Calculated properties

compound & space group & system & theory & result & observed \\
\hline
MgPbSe2 & P4/mmm & - & BEEF-vdW & G_Hill 29.76 GPa; Hill-averaged Young's modulus 74.09 GPa; elastic stiffness coefficient c11 86.41 GPa; elastic stiffness coefficient c12 41.76 GPa; elastic stiffness coefficient c13 16.91 GPa; elastic stiffness coefficient c33 111.3 GPa & - \\
tetragonal spinel ZnV2O4 & - & - & GGA-PBEsol & lattice parameter along the a axis 5.848 angstrom; length of lattice vector c 8.394 angstrom; calculated density 5.350 g cm⁻³; mean NN distance 1.953 angstrom; min. O–1NN distance 1.936 angstrom; maximum distance from O to its first-shell neighbors 2.019 angstrom & a = 5.953, c = 8.374 Å (1.8 K, neutron powder diffraction); ZnV2O4 (Fd-3m): density = 5.1 g/cm³ \\
krypton & Im-3m & at p = 4 GPa & LDA & V/N 29.8 Å^3/atom & - \\
PbCd2ZnSe4 & P1 & 54% unlike-species pairs, Cm ordering & HSE & calculated density 5.997 g cm⁻³; mean NN distance 2.583 angstrom & - \\